vdW-DF-cx gives CsCl-type ruthenium aluminide (-3% uniaxial strain along [111]) a cell volume per atom of 13.1 Å³ per atom. Measurements on unstrained RuAl (Pm-3m) find a volume of 13.39 Å³/atom (diffraction).
PBEsol predicts that MgCdZn2S4 in Amm2 has a cell volume per atom of 21.3 Å³ per atom.
BEEF-vdW predicts that SrZn2 in P6/mmm has a cell volume per atom of 26.4 Å³ per atom. Measurements on SrZn2 (Imma) find a volume of 24.28 Å³/atom (diffraction).
HSE06 gives Mn2 Nb3 Pd1 in P4/mmm, no. 123 a cell volume per atom of 14.9 Å³ per atom.
r²SCAN gives Hg1 Li4 P2 in R-3m, no. 166 a cell volume per atom of 18.9 Å³ per atom.
GFN1-xTB (tight binding) gives S1 Zr2 in P63/mmc, no. 194 a cell volume per atom of 24.8 Å³ per atom.
SevenNet-l3i5 (machine-learned potential) gives Ag2 Mg1 Sn1 Te4 in P-42m, no. 111 a cell volume per atom of 34.5 Å³ per atom.
r²SCAN+rVV10 predicts that Ru1 Si2 Zr2 in Immm, no. 71 has a cell volume per atom of 16.6 Å³ per atom.
PBEsol predicts that GdIr2Si2 in I4/mmm (-2% biaxial strain in the (001) plane) has a cell volume per atom of 15.9 Å³ per atom.
PET-OMAD-S (machine-learned potential) predicts that Al1 Cu1 Zn2 in Pmmn, no. 59 (remark: doubtful: it relaxed to a cell whose proportions differ from the given one's by over 8%) has a cell volume per atom of 13.5 Å³ per atom.
r²SCAN gives Al1 O2 Pd1 in R-3m, no. 166 a cell volume per atom of 10.4 Å³ per atom.
MACE-MPA-0 (machine-learned potential) predicts that Ag2 Ga1 In1 O4 in P-3m1, no. 164 has a cell volume per atom of 14.0 Å³ per atom.